{"formula": "BZT (Ba3ZnTa2O9)", "xc": "DFT (PBEsol)", "theoretical smallest direct gap [eV]": 3.577}
{"formula": "SrC2N2S2", "sg": "C2/c, no. 15", "xc": "PBEsol+D3(BJ)", "theoretical smallest direct gap [eV]": 3.822}
{"formula": "HfTi3O8", "sg": "Cmmm", "case": "-1.5% biaxial strain in the (100) plane", "xc": "r2SCAN meta-GGA", "theoretical smallest direct gap [eV]": 2.522}
{"formula": "AlB3As4", "sg": "Amm2, no. 38", "xc": "HSE06@PBE", "theoretical smallest direct gap [eV]": 1.165}
{"formula": "alpha-Bi2Se3", "xc": "HSE06 hybrid DFT", "theoretical smallest direct gap [eV]": 0.561, "measured": "band gap 0.27 eV (tetradymite, 298 K)"}
{"formula": "MgCdF4", "sg": "Cmmm", "case": "-3% biaxial strain in the (010) plane", "xc": "DFT (PBE)", "theoretical smallest direct gap [eV]": 4.525}
{"formula": "ScPb2TaS6", "sg": "Fm-3m, no. 225", "xc": "DFT (PBE)", "remark": "doubtful: the gap is so narrow that the bands may be crossed or inverted", "theoretical smallest direct gap [eV]": 0.131}
{"formula": "Al2Ga6Te3Se3S2", "sg": "Pm, no. 6", "case": "pressure: 3 GPa", "xc": "r2SCAN+D3(BJ)", "theoretical smallest direct gap [eV]": 1.045}
{"formula": "KInClBr", "sg": "P4mm, no. 99", "case": "biaxially strained by +2% in the (100) plane, cell otherwise fixed", "xc": "DFT (PBEsol)", "theoretical smallest direct gap [eV]": 2.752}
{"formula": "GeSi2O6", "sg": "C2, no. 5", "xc": "DFT (PBE)", "theoretical smallest direct gap [eV]": 4.919}
{"formula": "MgZn5O6", "sg": "P31m, no. 157", "case": "-1.5% biaxial strain parallel to (0001)", "xc": "HSE06@PBE", "theoretical smallest direct gap [eV]": 2.858}
{"formula": "Mg2Zn3S4Se", "sg": "R3m, no. 160", "xc": "r2SCAN meta-GGA", "theoretical smallest direct gap [eV]": 2.405}
{"formula": "cubic AlLaO3", "sg": "Pm-3m", "case": "+3% uniaxial strain along [110], other dimensions held", "xc": "PBE0@PBE", "theoretical smallest direct gap [eV]": 5.752, "measured": "unstrained AlLaO3 (R-3c): band gap 5.6 eV (single crystal, optical measurement)"}
{"formula": "Rb3Ge3Br2ClI6", "sg": "Cm", "case": "+1.5% biaxial strain in the (001) plane", "xc": "HSE06@PBE", "theoretical smallest direct gap [eV]": 0.934}
{"formula": "In2PI", "sg": "P-6m2, no. 187", "case": "pressure: 1 GPa", "xc": "DFT-LDA", "theoretical smallest direct gap [eV]": 0.204}
{"formula": "galena (PbS)", "xc": "HSEsol", "theoretical smallest direct gap [eV]": 0.637, "measured": "smallest direct gap 0.41 eV (rocksalt, 300 K, direct)"}
{"formula": "TiSiC2", "sg": "P3m1, no. 156", "xc": "SCAN", "theoretical smallest direct gap [eV]": 1.189}
{"formula": "CdZnSSe", "sg": "Pmm2, no. 25", "case": "-0.8% uniaxial strain parallel to [001]", "xc": "MS2", "theoretical smallest direct gap [eV]": 1.229, "measured": "Cd0.5Zn0.5S0.5Se0.5 (wurtzite, P63mc): band gap 2.43 eV (film, 300 K, optical transmission)"}
{"formula": "HfSiO4", "sg": "P21, no. 4", "case": "-3% biaxial strain parallel to (001)", "xc": "B3LYP+D3(BJ)", "theoretical smallest direct gap [eV]": 6.612}
{"formula": "GaAlSb2", "sg": "P3m1, no. 156", "case": "pressure: 20 GPa", "xc": "GW (G₀W₀@LDA)", "theoretical smallest direct gap [eV]": 1.608}
{"formula": "cubic perovskite LaGaO3", "xc": "GW (G₀W₀@PBE)", "theoretical smallest direct gap [eV]": 4.767, "measured": "LaGaO3 (orthorhombic perovskite, Pnma): band gap 4.4 eV"}
{"formula": "Y2CaSe4", "sg": "P3m1, no. 156", "case": "pressure: 1.5 GPa", "xc": "DFT (PBEsol)", "theoretical smallest direct gap [eV]": 0.534}
{"formula": "Hf3ZrO8", "sg": "P-4m2", "case": "at 12 GPa", "xc": "HSE03", "theoretical smallest direct gap [eV]": 5.803}
{"formula": "cubic Cs3Sb", "case": "-3% axial strain along [110] at fixed cross-section", "xc": "HSE06@PBE", "theoretical smallest direct gap [eV]": 1.665, "measured": "unstrained Cs3Sb (alloy, Fd-3m): band gap 1.6 eV (300 K)"}